DFT-LDA run on boron arsenide (space group P63/mmc) finished: mean atomic volume = 17.6 Å3/atom; vs experiment: BAs (F-43m): volume = 13.63 Å³/atom (diffraction)
MACE-MPA-0 (machine-learned potential) run on Al4PtCoRh2 (space group Cmmm) finished: mean atomic volume = 13.3 Å3/atom
GGA-PBE run on GaNi5Y5 (space group Cmcm) finished: mean atomic volume = 19.5 Å3/atom
TPSS run on NiCoIrSi6 (space group I4mm) finished: mean atomic volume = 13.6 Å3/atom
DFT-LDA run on cubic perovskite lead titanate finished: mean atomic volume = 11.7 Å3/atom; vs experiment: PbTiO3 (P4mm): volume = 12.68 Å³/atom (298 K, diffraction)
PET-OMat-S (machine-learned potential) run on α-iron disilicide, uniaxially strained by -0.75% along [100] finished: mean atomic volume = 12.5 Å3/atom; vs experiment: unstrained FeSi2 (P4/mmm): volume = 12.47 Å³/atom (diffraction)
GGA-PBE run on PdPBr (space group P212121), -1.5% biaxial strain in the (100) plane finished: mean atomic volume = 21.4 Å3/atom
GGA-PBE run on LuSi2NbO8 (space group I-4m2), +3.6% biaxial strain in the (100) plane finished: mean atomic volume = 11.8 Å3/atom
PET-OMat-S (machine-learned potential) run on VNb3O8 (space group Cmmm), uniaxially strained by -1.2% along [001] finished: mean atomic volume = 12.0 Å3/atom
DFT-LDA run on hexagonal diamond silicon (space group P63/mmc), (0001) biaxial strain, ε = +3% finished: mean atomic volume = 20.9 Å3/atom; vs experiment: unstrained Si (Fd-3m): volume = 20.02 Å³/atom (diffraction)
PET-MAD-S 1.6+D3(BJ) (machine-learned potential) run on HfSiC2 (space group R3m), +2% biaxial strain in the (0001) plane finished: mean atomic volume = 13.3 Å3/atom
MACE-MPA-0 (machine-learned potential) run on Sn8AuPd (space group C222), uniaxially strained by -1.5% along [010] finished: mean atomic volume = 25.3 Å3/atom
PET-MAD-S 1.6 (machine-learned potential) run on SnSi5 (space group C2/m), (100) biaxial strain, ε = -1.5% finished: mean atomic volume = 21.9 Å3/atom
PET-OMat-S (machine-learned potential) run on NiPdPtCo (space group Pmmm) finished: mean atomic volume = 13.3 Å3/atom
MACE-MPA-0 (machine-learned potential) run on Pd5Si6 (space group C2/c), at 6 GPa finished: mean atomic volume = 14.2 Å3/atom
GGA-PBEsol run on Ni3Pt3Fe2 (space group P4mm) finished: mean atomic volume = 12.6 Å3/atom